First-principles data

Co-Cu-Al compound CoCuAl2 in P4/mmm, (110) face, 4.0-Å-thick slab by PBE → density of states N(E) averaged over approximately EF ± 0.2 eV 0.652 states/eV per atom, spin polarization P close to the Fermi level -30.90 %, largest on-site spin moment 0.623 μB
Mo-Ir compound MoIr3 in Pm-3m by PBE → density of states N(E) averaged over approximately EF ± 0.2 eV 0.790 states/eV per atom, average electron speed at the Fermi level 4.662 10⁵ m/s
CuPt-ordered InAs0.5Sb0.5, (11-20) face, 6.7-Å-thick slab by PBEsol → CBM depth below vacuum 4.54 eV
HfOs2 in P63/mmc by PBE → density of states N(E) averaged over approximately EF ± 0.4 eV 0.894 states/eV per atom
ordered Si0.5Ge0.25Sn0.25 in P3m1, (11-20) face, 6.1 Å slab, dangling bonds saturated with H by PBEsol → CBM depth below vacuum 3.22 eV
barium tin titanium oxide Ba2SnTiO6 in Fm-3m, nickel on the titanium site (Ni_Ti), 1-in-4 replacement by PBEsol → ΔE_sub 9.01 eV
Ag2As2S3Te3 in Cm by PET-OMat-S (machine-learned potential) → cell volume per atom 30.4 Å³ per atom
c-BP, germanium on the phosphorus site (Ge_P), 1-in-16 replacement by PBEsol+D3(BJ) → theoretical largest energy gap near the Fermi level 1.212 eV, theoretical energy gap between occupied and unoccupied states 0.000 eV [experiment: undoped BP (F-43m): band gap 2.0 eV (300 K)]